Cl1 Mo1 O4 Sm1 (C2/m)
functional: PBEsol
lattice constant a: 10.34 angstrom
b-axis length: 7.404 angstrom
c: 6.884 angstrom
β (conventional cell): 106.9 °
measured: a = 10.35, b = 7.36, c = 6.91 Å (diffraction, on the paper's own axes)

Ga2 S4 Sr1 (Cccm), La_Sr center, substitution level 1/4
functional: r2SCAN
lattice constant a: 6.040 angstrom
b-axis length: 10.44 angstrom
c: 10.49 angstrom
average distance from the dopant site to its 8 nearest neighbors: 3.062 angstrom
atomic volume change ΔΩ/Ω0: -1.027 %

Ge4 S1 Se7 Sn4 (Pm), Te_Se center (site 5 of 5), substitution level 1/14
functional: r²SCAN+rVV10
lattice constant a: 4.576 angstrom
b-axis length: 7.903 angstrom
c: 11.22 angstrom
average distance from the dopant site to its 3 nearest neighbors: 2.758 angstrom
atomic volume change ΔΩ/Ω0: 1.351 %

In1 N3 Ti4 (P6_3/mmc), P_N center (site 2 of 2), doped with 4.17% phosphorus
functional: r2SCAN
lattice constant a: 3.047 angstrom
average distance from the dopant site to its 6 nearest neighbors: 2.268 angstrom
atomic volume change ΔΩ/Ω0: 1.766 %

cubic antiperovskite Ca3GeO (Pm-3m), Te_Ge center, substitution level 1/8
functional: r2SCAN
lattice constant a: 4.713 angstrom
average distance from the dopant site to its 12 nearest neighbors: 3.445 angstrom
atomic volume change ΔΩ/Ω0: 0.509 %

cubic Nb3Sn, Sr_Nb center, substitution level 1/24
functional: r2SCAN
lattice constant a: 5.350 angstrom
average distance from the dopant site to its 14 nearest neighbors: 3.227 angstrom
atomic volume change ΔΩ/Ω0: 2.576 %

Ag2 La2 Si1 Sn1 (P3m1)
functional: PBEsol
lattice constant a: 4.636 angstrom
c: 7.757 angstrom

B1 Ni6 Si2 (P31m)
functional: r2SCAN
lattice constant a: 6.060 angstrom
c: 2.832 angstrom